As measured, TiC (Fm-3m) has a volume of 10.13 Å³/atom (diffraction). At the GFN1-xTB (tight binding) level, TiC (space group P6/mmm, hexagonal) shows a volume of 10.3 Å³/atom.

According to r2SCAN+SOC, YZnBC (space group P4/nmm, tetragonal) has a volume of 13.2 Å³/atom.